First-principles data

orthorhombic Cd₃HgSe₄ (Pmm2, orthorhombic) by HSE06 -> conduction-band effective mass 0.09 m_e
rhombohedral Hf₂Mn₃Mo (R3̄m, rhombohedral) by MACE-MPA-0 (machine-learned potential) -> E_f -0.26 eV per atom
rhombohedral K₂LiP₂Rb₃ (R3̄m, rhombohedral) by HSE06 -> second-order elastic constant C33 37.46 GPa, second-order elastic constant C44 4.28 GPa, Hill-averaged Poisson ratio 0.295, polycrystalline longitudinal elastic wave velocity vl 3.208 km s⁻¹, isotropic aggregate VS 1.728 km s⁻¹, elastic-constant Debye temperature TD 180.1 K
tetragonal As₄Br₂O₆Sr (I4/mmm, tetragonal) by rVV10 -> frequency of the lowest Γ-point optical mode (negative values denote imaginary frequencies) -211.3 cm-1
Mg2ScCrO6 (C2/m), on the lattice of Mg2ScMoO6 by PBEsol+DMFT -> largest long-lived d-shell local moment in the paramagnetic state 1.087 Bohr magnetons, largest instantaneous d-shell moment m_inst 1.883 Bohr magnetons, quasiparticle mass enhancement 2.760
orthorhombic NiPt (Pmmn, orthorhombic), ε_[001] = -1%, uniaxial by PBEsol -> magnetic moment per atom 0.54 μB/atom [measured: unstrained NiPt (disordered, Fm-3m): saturation moment per atom = 0.25 μB (disordered, vibrating sample magnetometer)]
cubic AlPt₇ (Fm3̄m, cubic), pressure: 6 GPa by LDA -> V/N 14.4 Å3/atom
tetragonal As₄BeMgSi₂ (I4̄, tetragonal), under biaxial strain of -3% in the (001) plane, other dimensions fixed by LDA (remark: doubtful) -> conduction-band effective mass 0.38 m_e
monoclinic PdPt₃Si₄ (Cc, monoclinic) by HSE06 -> DOS near EF (about ±0.4 eV) 0.202 states/eV per atom
orthorhombic BeHg₄S₂Se₃ (Imm2, orthorhombic), pressure: 4 GPa by r2SCAN -> length of lattice vector a 3.951 Å, lattice parameter b 4.003 Å, lattice constant c 30.21 Å, density ρ 7.732 g/cc, average distance from each atom to its closest neighbor 2.463 Å, minimum distance from S to its nearest neighbors 2.195 Å
tetragonal Hf₂Rh₃ (I4/mmm, tetragonal) by PET-MAD-S 1.6 (machine-learned potential) -> bulk elastic modulus 171 GPa
tetragonal Au₂CdS₄Si (I4̄2m, tetragonal) by PET-MAD-S 1.6 (machine-learned potential) -> E_f -0.39 eV per atom
monoclinic Au₃La₂Pd₂ (C2/m, monoclinic), +1.5% equibiaxial strain in (010) by r2SCAN -> V/N 21.9 Å3/atom
cubic OSc₂Y₆ (Fm3̄m, cubic) by PBEsol -> E_f -0.64 eV per atom
RbCuCaS2 (Cmme) by r2SCAN (remark: without LO-TO splitting) -> highest phonon wavenumber at q = 0 (without LO–TO splitting) 410 cm-1
monoclinic O₆V₂W (C2, monoclinic), AFM stacking of FM (110) layers by PBEsol -> V/N 19.8 Å3/atom [measured: O6V2W (P42/mnm): volume = 10.54 Å³/atom (diffraction)]